DFT results

formula	symmetry	system	functional	volume per atom [Å3/atom]	expt.
monoclinic C18H10F2N2O4	No. 14	at 2 GPa	rVV10	9	C18H10F2N2O4 (P21/c) at ambient pressure: volume = 10.41 Å³/atom (293 K, diffraction)